Simulation summary

We ran r2SCAN meta-GGA on SrFe3Ge4O12 (C2) and found that its largest spin moment on one atom is 3.680 μB.
When Os₂NiO₆ (R-3m) is calculated with PBE+U, the largest spin moment on one atom is 1.720 μB.
Experimentally, unstrained NiCl2 (CdCl2 type, R-3m) has an ordered moment of 2.11 μB (for Ni). When CdCl2-type nickel dichloride (R-3m) (biaxially strained by -2% in the (0001) plane) is calculated with r2SCAN meta-GGA, the largest spin moment on one atom is 1.590 μB.
We ran PBE+U on LiCaCoF₆ (Cc) and found that its largest spin moment on one atom is 3.280 μB.
We ran r2SCAN meta-GGA on NaMnVF₆ (P4₂nm) (+1% (001) biaxial strain, out-of-plane dimension fixed) and found that its largest spin moment on one atom is 4.609 μB and its mean in-plane stress, positive in tension is 1.625 GPa.
We ran HSE06 hybrid DFT on Mn₂SeTe (P2/m) (under uniaxial strain of +1.5% in the [001] direction) and found that its largest spin moment on one atom is 4.489 μB.
We ran PBE+U on Bi₂Fe₂Ga₂O₉ (Pbam) and found that its largest spin moment on one atom is 4.300 μB.
Experiment gives TbP (Fm-3m) an ordered moment of 6.2 μB (powder, for Tb, neutron diffraction). We ran r2SCAN meta-GGA on terbium monophosphide (I4/mmm) and found that its largest spin moment on one atom is 5.828 μB.
We ran r2SCAN meta-GGA on Rb2TaVO6 (C2/m) and found that its largest spin moment on one atom is 0.000 μB.
As measured, MnSeO4 (β, ZnSO4 type, Pnma) has an ordered moment of 4.95 μB (for Mn, 5 K, neutron diffraction). When manganese(II) selenate (Ama2) is calculated with r2SCAN+rVV10, the largest spin moment on one atom is 2.556 μB.
We ran r2SCAN meta-GGA on Mn₂Bi₃Sb₃O₁₄ (R-3m) and found that its largest spin moment on one atom is 4.550 μB.
We ran HSEsol on HfTi₂VO₈ (Pm) (under uniaxial strain of +1.6% in the [100] direction) and found that its largest spin moment on one atom is 0.784 μB.
When Fe21In2P6 (Fm-3m) is calculated with DFT (PBE), the largest spin moment on one atom is 2.940 μB.
We ran PBE+U on Na₅FeF₈ (R-3m) and found that its largest spin moment on one atom is 4.430 μB.
We ran DFT (PBE) on Cr5S8 (P-3m1) (at 2 GPa) (remark: doubtful) and found that its largest spin moment on one atom is 2.507 μB.
We ran DFT (PBE) on Sr₈Rh₂Co₃ (P4mm) and found that its largest spin moment on one atom is 1.360 μB.
When MnCo3B4O12 (R-3) is calculated with PBE+U, the largest spin moment on one atom is 3.300 μB.
We ran r2SCAN meta-GGA on CaLaNiO₄ (Cmcm) and found that its largest spin moment on one atom is 1.020 μB.
When La₂ScFeO₆ (Pm) is calculated with HSEsol, the largest spin moment on one atom is 4.140 μB.
When a sheet of Cr2F3Cl3 (+2.4% uniaxial strain in its plane, at right angles to a shortest lattice vector) is calculated with DFT (PBE), the largest spin moment on one atom is 3.048 μB.
We ran DFT (PBE) on K3Re2OBr10 (I4/mmm) (-1% uniaxial strain along [001]) and found that its largest spin moment on one atom is 0.969 μB.
When Li₄Mn₃GaO₈ (C2) is calculated with PBE+U, the largest spin moment on one atom is 3.850 μB.
We ran rev-vdW-DF2 on Mn₄SeTe₃ (P4mm) (biaxially strained by -1% in the (001) plane) and found that its largest spin moment on one atom is 3.524 μB, its energy relative to the unstrained cell is 0.893 meV/atom and its mean in-plane stress, positive in tension is -0.523 GPa.
When Eu₂Hg₆Al₃ (R-3c) is calculated with PBE+U, the largest spin moment on one atom is 6.750 μB.
When H₁₂CrN₄Cl₂I (C2/m) is calculated with DFT (PBEsol), the largest spin moment on one atom is 2.842 μB.
We ran PBE+U on NaFe₅F₁₂ (Cmmm) and found that its largest spin moment on one atom is 4.140 μB.
When a 2D form of VFeCl₆ is calculated with optB86b-vdW, the largest spin moment on one atom is 3.666 μB.
We ran SCAN on NdRh₂As₂ (P4/nmm) and found that its largest spin moment on one atom is 2.793 μB.
We ran HSEsol on a 2D form of NiIBr (in-plane ε_xx = ε_yy = +2%) and found that its largest spin moment on one atom is 1.502 μB.
When MnGeCl₆ (R3) is calculated with DFT-LDA, the largest spin moment on one atom is 4.223 μB.
We ran DFT (PBEsol) on CaMnSSe (Cm) (under uniaxial strain of +0.8% in the [100] direction) and found that its largest spin moment on one atom is 4.143 μB, its energy relative to the unstrained cell is 0.277 meV/atom and its uniaxial stress, positive in tension is 0.623 GPa.
When Cr₄Mn₁₉B₂C₄ (Imm2) is calculated with DFT (PBE), the largest spin moment on one atom is 2.240 μB.